Calculated properties

ReMoS4, 2D sheet, +2.4% in-plane biaxial strain by PBEsol => density of states within about 0.2 eV of the Fermi energy 0.515 states/eV per atom
Zn2HgCdS4 [#8] by Stillinger-Weber (force field) => bulk modulus K 83 GPa
Zn3MgO4 [#121], (001) biaxial strain, ε = +0.75% by PET-OMAD-S (machine-learned potential) => energy relative to the unstrained structure 0.436 meV atom⁻¹, mean biaxial stress (tension positive) 0.767 GPa
rutile ZnF2 [P42/mnm] by LDA+U => computed minimum direct band gap 4.309 eV; vs experimental value: band gap 7.0 eV
VGeSi [#43] by LDA => density of states within about 0.2 eV of the Fermi energy 0.596 states/eV per atom
rutile SnO2 [P42/mnm] by PET-OMat-S (machine-learned potential) => volume 12.6 Å3/atom; vs experimental value: volume 11.92 Å³/atom (diffraction)
InK3Cl6 [#225], under 4.5 GPa by PBEsol => computed minimum direct band gap 4.284 eV
Ga7Pd3 [#229] by PET-OMat-S (machine-learned potential) => ΔEf -0.41 eV atom⁻¹
Al7Zn3Eu [#167] by PBE+U => length of lattice vector a 8.211 Å, lattice constant c 20.79 Å
PtMg2Li [#225], (111) biaxial strain, ε = -1% by PBE (remark: without LO-TO splitting) => maximum zone-center phonon frequency (no LO-TO splitting) 368 cm^-1
ZrHf3O8 [#115], (110) biaxial strain, ε = -0.8% by LDA (remark: doubtful) => directionally averaged hole effective mass (harmonic mean) 1.110 mₑ
In2AlAs3 [Pm] by MACE-MPA-0 (machine-learned potential) (remark: without LO-TO splitting) => maximum zone-center phonon frequency (no LO-TO splitting) 326 cm^-1